Calculated properties

GeSi$_3$ [C2/m, #12] | PBE | calculated direct gap E$_g$,dir: 0.391 eV
WNbCN [P3m1, #156] | PBE | volume per atom: 10.7 Å^3/atom
AsSb$_3$SeTe$_5$ [Cm, #8] | PET-OMAD-S (machine-learned potential) (remark: doubtful: it includes the strain energy of another functional's geometry) | formation energy from the elements: -0.07 eV per atom
monoclinic TaYSe4 [C2/c, no. 15] | PBE (remark: doubtful: the gap is so narrow that the bands may be crossed or inverted) | calculated direct gap E$_g$,dir: 0.290 eV
sodium aluminum molybdate [P2, #3] | HSE06@PBE | calculated electronic band gap: 4.10 eV [experiment: NaAlMo2O8 (monoclinic, C2/c): optical gap = 4.5 eV (ceramic, diffuse reflectance)]
stannite-type GaZn$_2$CuS$_4$ | PBEsol | volume per atom: 18.9 Å^3/atom [experiment: volume = 19.03 Å³/atom (299 K, diffraction)]
Li2Gd3Au7Sn2 [Pnnm] | PBE+U | net spin moment: 1.56 μB per atom
NbTa$_3$Si$_4$ (niobium tantalum silicide) [Pmmm, #47] | SCAN | near-Fermi-level density of states (DOS, window half-width ≈ 0.2 eV): 0.381 states/eV per atom
Hf$_2$VNbO$_8$ (hafnium vanadium niobium oxide) [Pmm2, #25] | r²SCAN | net spin moment: 0.17 μB per atom
ZnMgSiO$_4$ [Imma, #74], -1.2% uniaxial strain parallel to [001] | PBEsol | volume per atom: 9.5 Å^3/atom
Hf$_2$ZrNb$_2$N$_5$ (hafnium zirconium niobium nitride) [R$\bar{3}$m, #166], biaxial ε$_∥$ = +2%, (0001) plane | MACE-MPA-0 (machine-learned potential) | volume per atom: 11.7 Å^3/atom
BiGaN$_2$ (bismuth gallium nitride) [R$\bar{3}$m, #166] | PET-MAD-S 1.6 (machine-learned potential) | B$_0$: 181 GPa
beta-Zr$_2$N$_2$S, +3% uniaxial strain parallel to [1$\bar{1}$00] | r²SCAN (remark: without LO-TO splitting) | maximum zone-center phonon frequency (no LO-TO splitting): 654 cm-1
SnMoTe$_4$ (tin molybdenum telluride) [P2/m, #10] | r2SCAN+rVV10 | near-Fermi-level density of states (DOS, window half-width ≈ 0.2 eV): 0.597 states/eV per atom
TiMoN$_2$ (titanium molybdenum nitride) [P6$_3$/mmc, #194] | PET-OMAD-S (machine-learned potential) | c$_{44}$: 200.5 GPa
cubic cadmium difluoride, biaxial ε$_∥$ = +1.6%, (111) plane | PBE | E(ε) − E(0): 1.509 meV/atom | average in-plane normal stress (+ tensile, − compressive): 1.303 GPa
Sn$_2$FeNbO$_6$ (tin iron niobium oxide) [Pmm2, #25], -0.8% uniaxial strain parallel to [010] | rev-vdW-DF2 | cell length a: 3.833 Å | lattice parameter b: 7.734 Å | lattice parameter c: 4.648 Å | ρ$_{calc}$: 5.811 g/cm³ | mean nearest-neighbour distance: 1.963 Å | shortest Sn nearest-neighbour distance: 2.208 Å
SnPbSSe [R3m] | PBEsol | volume per atom: 26.0 Å^3/atom
Ba$_2$SbVO$_6$ [P4/mmm, #123], treated as non-magnetic | LDA+U (remark: doubtful: the average over energy may be far from the value at the Fermi level itself, and can even change the other way) | near-Fermi-level density of states (DOS, window half-width ≈ 0.4 eV): 0.234 states/eV per atom
intermetallic Cu$_3$Ni$_2$ [P4/mmm, #123] | revTPSS (remark: doubtful: it includes the strain energy of another functional's geometry) | formation energy from the elements: 0.06 eV per atom
MnV$_3$P$_4$O$_{16}$ [Pm, #6] | PBE+U | formation energy from the elements: -2.62 eV per atom
Mg$_2$SnS$_3$ (magnesium tin sulfide) [P$\bar{3}$m1, #164] | PBEsol | Debye temperature from elastic constants: 401.3 K
cinnabar-type mercury(II) selenide, biaxial ε$_∥$ = +1.5%, (0001) plane | PET-MAD-S 1.6+D3(BJ) (machine-learned potential) (remark: without LO-TO splitting) | maximum zone-center phonon frequency (no LO-TO splitting): 227 cm-1 [experiment: unstrained HgSe (F-43m): highest zone-centre phonon = 133 cm⁻¹ (90 K, Raman scattering)]
Ge$_9$SnSi$_2$ [Cm, #8], +3% uniaxial strain parallel to [010] | r²SCAN | E(ε) − E(0): 7.971 meV/atom | uniaxial stress σ (positive in tension): 3.770 GPa
1T-MnLi$_2$O$_2$ | rigid-ion Morse (force field) (remark: without LO-TO splitting) | maximum zone-center phonon frequency (no LO-TO splitting): 630 cm-1
GaAl$_2$As$_3$ (gallium aluminum arsenide) [P3m1, #156], biaxial ε$_∥$ = +2%, (11$\bar{2}$0) plane | PBEsol | E(ε) − E(0): 8.265 meV/atom | average in-plane normal stress (+ tensile, − compressive): 2.861 GPa
ScBN2 [P3m1], at 5 GPa | r²SCAN | volume per atom: 9.9 Å^3/atom
3C-carborundum, biaxial ε$_∥$ = +1%, (001) plane | PET-OMat-S (machine-learned potential) (remark: without LO-TO splitting) | maximum zone-center phonon frequency (no LO-TO splitting): 766 cm-1 [experiment: unstrained SiC (3C (zinc blende), F-43m): highest zone-centre phonon = 797.5 cm⁻¹ (292 K, FTIR reflectance)]
In$_2$PAs [Cm, #8] | PBEsol | volume per atom: 26.8 Å^3/atom
barium monoselenide [Fm$\bar{3}$m, #225], fixed BaTe cell | PBE0 | calculated electronic band gap: 3.74 eV [experiment: unstrained BaSe (cubic): band gap = 3.6 eV (70 K, direct)]
MnCoPb [F-43m] | PBEsol | formation energy from the elements: 0.86 eV per atom
Ba$_2$BiNbO$_6$ (barium bismuth niobium oxide) [I4/m, #87] | r²SCAN | electron effective mass: 0.61 m0